Simulation summary

Q: What does HSE06@PBE give for MgTe (Cmc21) (under +1.5% of biaxial strain in the (10-10) plane)?
A: The theoretical largest energy gap near the Fermi level is 3.020 eV and the theoretical energy of the lowest unoccupied state relative to the highest occupied state is 3.020 eV.
As measured, unstrained MgTe (phase not stated) has a band gap of 3.49 eV.

Task: estimate the HSE06 result for AlBN2 (P3m1) (under -2% of biaxial strain in the (0001) plane (on the ordered crystal's own axes)).
Answer: theoretical largest energy gap near the Fermi level 4.882 eV and theoretical energy of the lowest unoccupied state relative to the highest occupied state 4.882 eV

Task: estimate the HSEsol result for trigonal InGa<sub>3</sub>N<sub>4</sub> (P3m1, #156).
Answer: theoretical largest energy gap near the Fermi level 1.861 eV and theoretical energy of the lowest unoccupied state relative to the highest occupied state 1.861 eV
Measurements on InGa3N4 (alloy, P63mc) find a band gap of 2.55 eV (film, 105 nm, 295 K, optical transmission).

Q: What does MS2 give for phosphorus incorporated on the silicon sublattice (next to 4 Ge) in monoclinic Ge<sub>2</sub>Si<sub>3</sub> (C2/m, #12) (1 in every 18 substituted)?
A: The theoretical largest energy gap near the Fermi level is 0.846 eV and the theoretical energy of the lowest unoccupied state relative to the highest occupied state is 0.000 eV.

Task: estimate the PBE result for monoclinic Ga<sub>3</sub>Nb<sub>3</sub>N<sub>8</sub> (Pm, #6).
Answer: theoretical largest energy gap near the Fermi level 1.613 eV and theoretical energy of the lowest unoccupied state relative to the highest occupied state 1.613 eV

Task: estimate the LDA result for SnGeSiN4 (Cm).
Answer: theoretical largest energy gap near the Fermi level 0.902 eV and theoretical energy of the lowest unoccupied state relative to the highest occupied state 0.902 eV

Q: What does PBE+D3(BJ) give for indium incorporated on the molybdenum sublattice in hexagonal WMoS<sub>4</sub> (P-6m2, #187) (1 in every 4 substituted)?
A: The theoretical largest energy gap near the Fermi level is 0.465 eV and the theoretical energy of the lowest unoccupied state relative to the highest occupied state is 0.000 eV.
Experimentally, undoped WMoS4 (alloy, P63/mmc) has a band gap of 1.4 eV (photoluminescence at ambient conditions).

Task: estimate the r²SCAN result for rhombohedral In<sub>3</sub>Ga<sub>2</sub>P<sub>3</sub>As<sub>2</sub> (R3m, #160).
Answer: theoretical largest energy gap near the Fermi level 0.577 eV and theoretical energy of the lowest unoccupied state relative to the highest occupied state 0.577 eV

Task: estimate the PBEsol result for a neutral missing magnesium atom (site 2 of 2) in rhombohedral Mg<sub>3</sub>ZnO<sub>4</sub> (R-3m, #166) (cell size N<sub>atoms</sub> = 32) (remark: doubtful: the moment doesn't fit the electron count, so bands are partly filled on this k-mesh).
Answer: theoretical largest energy gap near the Fermi level 3.258 eV and theoretical energy of the lowest unoccupied state relative to the highest occupied state 0.000 eV

Task: estimate the PBEsol result for a neutral missing niobium atom (site 2 of 2) in monoclinic LaYNb<sub>2</sub>O<sub>8</sub> (C2, #5) (cell size N<sub>atoms</sub> = 24).
Answer: theoretical largest energy gap near the Fermi level 2.538 eV and theoretical energy of the lowest unoccupied state relative to the highest occupied state 0.000 eV

Q: What does HSE06 give for a neutral missing indium atom in rhombohedral ScZnInO<sub>4</sub> (R3m, #160) (cell size N<sub>atoms</sub> = 28)?
A: The theoretical largest energy gap near the Fermi level is 1.793 eV, the theoretical energy of the lowest unoccupied state relative to the highest occupied state is 0.343 eV, the total spin moment m<sub>s</sub> of the cell is 3 Bohr magnetons and the max. atomic spin moment m<sub>s</sub> is 0.561 Bohr magnetons.

Q: What does PBE give for germanium incorporated on the gallium sublattice in rhombohedral InGaO<sub>3</sub> (R32, #155) (with 12.5% germanium)?
A: The theoretical largest energy gap near the Fermi level is 1.145 eV and the theoretical energy of the lowest unoccupied state relative to the highest occupied state is 0.000 eV.
When undoped InGaO3 (β-Ga2O3 type, C2/m) is measured, the band gap is 3.3 eV (approximate).